According to HSE06, Al4PAsSb2 in Pmm2 has a theoretical widest DOS gap near the Fermi level EF of 1.261 eV and a theoretical occupied-unoccupied gap of 1.261 eV. At the HSE06 level, Ga5BAs6 in P1 shows a theoretical widest DOS gap near the Fermi level EF of 0.924 eV and a theoretical occupied-unoccupied gap of 0.924 eV. Experimentally, undoped HfS3 (monoclinic P2_1/m, P21/m) has a band gap of 2.45 eV (single crystal, UV-VIS absorption). At the HSE06+D3(BJ) level, a silicon-on-sulfur substitution (SiS) (site 3 of 3) in HfS3 in P2_1/m (substitution level 1/24) shows a theoretical widest DOS gap near the Fermi level EF of 0.692 eV, a theoretical occupied-unoccupied gap of 0.692 eV, a net spin magnetisation per cell of 2 Bohr magnetons and a highest spin moment of any atom of 0.613 Bohr magnetons. According to r2SCAN+D3(BJ), NaAlPH in P6_3mc has a theoretical widest DOS gap near the Fermi level EF of 2.689 eV and a theoretical occupied-unoccupied gap of 2.689 eV. At the HSE06 level, Ba substituting for Rb in Rb2LiCrBr6 in P-3m1 (1 in 6) shows a theoretical widest DOS gap near the Fermi level EF of 2.435 eV, a theoretical occupied-unoccupied gap of 0.201 eV, a net spin magnetisation per cell of 10 Bohr magnetons and a highest spin moment of any atom of 3.303 Bohr magnetons. When undoped Mg3N2 (anti-bixbyite, Ia-3) is measured, the band gap is 2.8 eV. At the HSE06 level, a beryllium-on-magnesium substitution (BeMg) in anti-bixbyite Mg3N2 (substitution level 1/24) shows a theoretical widest DOS gap near the Fermi level EF of 2.615 eV and a theoretical occupied-unoccupied gap of 2.615 eV. As measured, V2O5 (Pmmn) has a band gap of 2.23 eV. At the rVV10 level, V2O5 in P2_1/c shows a theoretical widest DOS gap near the Fermi level EF of 2.002 eV and a theoretical occupied-unoccupied gap of 2.002 eV. According to r2SCAN0, HgZnSTe in P6_3mc has a theoretical widest DOS gap near the Fermi level EF of 1.406 eV and a theoretical occupied-unoccupied gap of 1.406 eV. At the DD-RSH-CAM level, NaVO2F2 in P2_1 shows a theoretical widest DOS gap near the Fermi level EF of 6.173 eV and a theoretical occupied-unoccupied gap of 6.173 eV. At the HSE06 level, HfZrPtSe6 in P3m1 shows a theoretical widest DOS gap near the Fermi level EF of 0.507 eV and a theoretical occupied-unoccupied gap of 0.507 eV. At the HISS level, Ge2N2O in Cm shows a theoretical widest DOS gap near the Fermi level EF of 5.663 eV and a theoretical occupied-unoccupied gap of 5.663 eV. At the r2SCAN level, a titanium-on-antimony substitution (TiSb) in KSbO3 in Fd-3m (substitution level 1/8) shows a theoretical widest DOS gap near the Fermi level EF of 2.174 eV and a theoretical occupied-unoccupied gap of 0.000 eV.